Formula	Symmetry	Case	Functional	Remark	Result	observed
tetragonal OsTcLaGe2	#119	-	r²SCAN+rVV10	-	ΔE_f -0.47 eV atom⁻¹	-
hexagonal In2Sr	#194	-	PBEsol	-	electron-phonon resistivity at 300 K 31.8 micro-ohm cm	-
orthorhombic TiHgBaSe4	#40	-	HSE06	-	calculated minimum vertical gap between the valence and conduction bands 2.76 eV	-
trigonal ZrLi2F6	-	-	HSE06, of the electrons alone, at long wavelengths	-	n_max − n_min 0.010; refractive index 1.470	-
orthorhombic KBF4	-	-	HSE06	-	calculated VBM–CBM gap 10.83 eV	-
Y2ThRh9H3	P-3m1	-	r²SCAN	-	ΔE_f -0.57 eV atom⁻¹	-
NaCl-type ZrAs	-	-	PBE	-	cell volume per atom 20.4 Å^3/atom	ZrAs (P63/mmc): volume = 20.16 Å³/atom (diffraction)
tetragonal Ag2Pt4Mg4Ge5	#82	wavelength: 633, thickness: 10	PBEsol, for the best-conducting or the mean polarisation	above a zero of ε1 at 2.68 eV that is too damped to count	lowest plasmon energy ħω_p (highest-conductivity or averaged polarization) 15.92 eV	-
chalcopyrite BeCN2	I-42d	-	HSE06	-	calculated minimum vertical gap between the valence and conduction bands 5.18 eV	-
spinel Al2CdSe4	-	-	r²SCAN+rVV10	-	ΔE_f -0.92 eV atom⁻¹	-
hexagonal NiCs2P	#187	-	r²SCAN+rVV10	-	magnetization M 0.00 μ_B/atom	-
rhombohedral PtAgTe3	#160	-	optB86b-vdW	-	magnetization M 0.00 μ_B/atom	-